Calculated properties

hybrid DFT (HSE06) gives HfIr (space group P4/mmm, #123) (remark: without LO-TO splitting) an ω_max(Γ) of 136 cm⁻¹.
DFT-PBEsol gives ScZr4Sn (space group Cmmm, #65) a ΔHf of -0.31 eV per atom.
DFT-PBEsol predicts that BeCd2Te3 (space group P3m1, #156) ((0001) in-plane biaxial strain of +1.2%) has a cell volume per atom of 30.5 Å³/atom.
DFT (r2SCAN) gives ordered PbS0.8Se0.2 (space group R-3m, #166) a length of lattice vector a of 4.253 Å, a c of 52.08 Å, a crystallographic density Dx of 7.591 g/cm3 and an average nearest-neighbor distance of 2.999 Å.
DFT (r2SCAN) gives zabuyelite (Li2CO3) (remark: without LO-TO splitting) an ω_max(Γ) of 1490 cm⁻¹. When it is measured, the highest zone-centre phonon is 1468 cm⁻¹ (powder, ATR infrared spectroscopy).
DFT (r2SCAN) predicts that Fe2AlSi (space group P4/mmm) (-2.4% biaxial strain in the (100) plane) has a c of 5.451 Å, a crystallographic density Dx of 6.619 g/cm3, an average nearest-neighbor distance of 2.366 Å, a shortest Al–neighbor distance in the first coordination shell of 2.432 Å, a maximum distance from Al to its first-shell neighbors of 2.832 Å and a strain perpendicular to the (100) plane of 2.005 %.
DFT-PBEsol predicts that LaLuPt2 (space group Amm2, #38) has a DOS within ~0.2 eV of EF of 0.588 states/eV per atom, a mean carrier speed at the Fermi energy of 4.874 10⁵ m/s, an arithmetic mean of the Voigt and Reuss shear moduli of 32.84 GPa, a Young's modulus E in the Hill approximation of 89.34 GPa, a Poisson's ratio (Hill) of 0.360 and a vL (polycrystal) of 3.385 km s⁻¹.
DFT (r2SCAN) gives ordered SnS0.75Te0.25 (space group C2/m, #12) an average of the 6 shortest interatomic distances from the Sn site of 2.984 Å.
DFT-PBEsol gives FeCo4Mn (space group P6/mmm, #191) (+1.2% [0001] uniaxial strain) (remark: doubtful) a net magnetization of 0.66 μ_B/atom.
r2SCAN+SOC gives MgTaPt2 (space group P4/mmm) a DOS within ~0.4 eV of EF of 0.394 states/eV per atom.
DFT-PBEsol gives ordered Sn0.25Si0.75 (space group R3m, #160) (remark: without LO-TO splitting) an ω_max(Γ) of 474 cm⁻¹.
PBEsol+SOC gives CuAt (space group F-43m, #216) a ΔHf of 0.22 eV per atom.